compound	symmetry	functional	mean atomic volume [Å³/atom]	observed
CuAg2AsSe4	I-4, tetragonal	r²SCAN	24.3	-
InCu3Te4	I-42m, tetragonal	r²SCAN	27.4	-
Ti5Re4Zn	R-3m	r²SCAN	15.0	-
FeZr2	I4/mcm, tetragonal	GGA-PBEsol	17.9	volume = 19.01 Å³/atom (diffraction)
Mn2TbGe2	I4/mmm, tetragonal	r²SCAN	18.1	-
trigonal GeSb4Te7	P-3m1, trigonal	HSE06+D3	29.4	-
Cu2LiPS4	Pmn21, orthorhombic	r²SCAN	17.9	-
Pt2HgS3	R-3m, rhombohedral	r2SCAN+rVV10	22.9	-
CdPd2Gd2	P4/mbm, tetragonal	r²SCAN	22.4	-
Rb2Se2O5	P1, triclinic	r2SCAN+rVV10	19.5	-
GaSmSb2	C2221, orthorhombic	r2SCAN+rVV10	25.8	volume = 25.77 Å³/atom (295 K, diffraction)
Ge2V2O7	C2/c, monoclinic	r2SCAN+U	12.7	-
TbZrSb	I4/mmm	r2SCAN+rVV10	25.1	-
ScLi3O3	P-31m, trigonal	r²SCAN	9.5	-
Al5Ba3	P63/mmc, hexagonal	r²SCAN	30.1	-
Ag8FeSb7S8	Cm	r2SCANh	26.5	-